First-principles data

tetragonal MgAl2TiO6 (space group P4/mmm, no. 123) was studied in r²SCAN, where its density ρ equals 3.983 g/cc, its average nearest-neighbor distance ⟨dNN⟩ equals 1.934 Å, its length of lattice vector a equals 3.576 Å, its cell parameter along the c axis equals 7.241 Å and its avg. NN distance at the Mg site (12 neighbors) equals 2.637 Å.
hexagonal Sc2LuAlO6 (space group P-6m2, no. 187) (3 GPa) was studied in GGA-PBEsol, where its calculated energy gap equals 3.4 eV.
Within TPSS, rock-salt ZrSe (space group Fm-3m, no. 225) is found to have a DOS near EF (about ±0.2 eV) of 0.780 states/eV per atom and a Fermi velocity averaged over the Fermi surface of 6.657 10⁵ m/s.
Within PET-OMat-S (machine-learned potential), monoclinic LiMnSeTe (space group Cm, no. 8) (+3% [100] uniaxial strain) is found to have a V/N of 26 Å³/atom.
Within r²SCAN, trigonal Li5In4 (space group P-3m1, no. 164) (+1.6% [11-20] uniaxial strain) is found to have a V/N of 19 Å³/atom.
monoclinic Fe3Co2Ni (space group P2/m, no. 10) (+1% equibiaxial strain in (100)) was studied in DFT-LDA, where its DOS near EF (about ±0.4 eV) equals 0.980 states/eV per atom, its spin polarisation of the electronic states near the Fermi level equals -64.21 % and its max. atomic spin moment ms equals 2.727 μ_B.
Within GGA-PBEsol, tetragonal Li4NbO4 (space group I4/m, no. 87) (+3% [100] uniaxial strain) is found to have a cell parameter along the c axis of 3.244 Å, a density ρ of 3.197 g/cc, an average nearest-neighbor distance ⟨dNN⟩ of 1.929 Å, a shortest Nb–X distance (X in the first shell) of 1.937 Å, a distance from niobium to the furthest atom in its first coordination sphere of 1.939 Å and a mean ε_trans of -0.993 %.
Pb2HfZrO6 (space group R3m) (+1.2% biaxial strain in the (11-20) plane) was studied in GGA-PBE, where its V/N equals 15 Å³/atom.
monoclinic Ir2CoAl3 (space group C2/m, no. 12) (-2.4% [010] uniaxial strain) was studied in SevenNet-0 (machine-learned potential), where its V/N equals 13 Å³/atom.
ZrMoN2 (space group P-6) was studied in GGA-PBE, where its DOS near EF (about ±0.4 eV) equals 0.193 states/eV per atom.
hexagonal ThHg2 (space group P63/mmc, no. 194) (-2.4% equibiaxial strain in (10-10)) was studied in GGA-PBEsol, where its lowest zone-centre optic mode frequency (negative when imaginary) equals 56.54 1/cm.
rhombohedral zirconium monochloride (space group R-3m, no. 166) was studied in r²SCAN+rVV10 (remark: doubtful), where its DOS near EF (about ±0.2 eV) equals 0.202 states/eV per atom.
Within GFN1-xTB (tight binding), monoclinic SnSi7 (space group Pm, no. 6) is found to have a V/N of 23 Å³/atom.
tetragonal Sr2HfNbO6 (space group P4/mmm, no. 123) was studied in GGA-PBEsol (remark: without LO-TO splitting), where its top zone-centre optical mode equals 746 1/cm.
Within PBE+D3(BJ), hexagonal Ga2TeSe (space group P-6m2, no. 187) (P-6m2-type order, 35% pairs of dissimilar atoms) is found to have a density ρ of 5.265 g/cc, an average nearest-neighbor distance ⟨dNN⟩ of 2.517 Å, a length of lattice vector a of 3.934 Å and a cell parameter along the c axis of 32.57 Å.
Within GGA-PBE, WMoO6 (space group Cmm2) (remark: doubtful) is found to have a static dielectric constant ε0 of 20.
Within WC, B1 lead(II) telluride (-1% equibiaxial strain in (001)) is found to have an energy difference ΔE with respect to the unstrained lattice of 2.871 meV per atom and an average in-plane stress (tensile positive) of -1.418 GPa.
Within MACE-MPA-0+D3(BJ) (machine-learned potential), trigonal La5YO9 (space group P3m1, no. 156) (+2.4% equibiaxial strain in (0001)) is found to have an energy difference ΔE with respect to the unstrained lattice of 11.01 meV per atom and an average in-plane stress (tensile positive) of 4.568 GPa.
Within PBE+D3(BJ), monoclinic WReTe4 (space group Cm, no. 8) (3 GPa) is found to have a V/N of 23 Å³/atom.
Within PET-OMAD-S (machine-learned potential), trigonal KAu3NI (space group P3m1, no. 156) is found to have a Hill shear modulus of 7.86 GPa, an E_Hill of 21.14 GPa, a C11 of 52.85 GPa, a C12 of 41.08 GPa, a C13 of 11.69 GPa and a C33 of 18.14 GPa.
Within GGA-PBEsol, α-cristobalite SiO2 (space group P41212) (+1.5% biaxial strain in the (001) plane, other dimensions held) is found to have a mean clamped-ion dielectric constant of 2.218, a mean long-wavelength refractive index of 1.489 and a birefringence Δn (ne − no) of -0.008. When unstrained SiO2 (P41212) is measured, the electronic permittivity is 2.21 (in the basal plane). When unstrained SiO2 (keatite, P41212) is measured, the refractive index is 1.52 (at 589 nm, mean index). When unstrained SiO2 (α-cristobalite, P41212) is measured, the size of the birefringence is 0.003 (single crystal, average value for the natural mineral).
orthorhombic Zn4S2SeTe (space group Pmm2, no. 25) (-3% equibiaxial strain in (010)) was studied in TPSS, where its electron effective mass m* equals 0.14 mₑ.
hexagonal WMo3N4 (space group P-6m2, no. 187) was studied in GGA-PBE, where its B0 equals 352 GPa.
Within WC, orthorhombic ZrTi3Si8 (space group C222, no. 21) (+2% [100] uniaxial strain) is found to have a DOS near EF (about ±0.4 eV) of 0.351 states/eV per atom.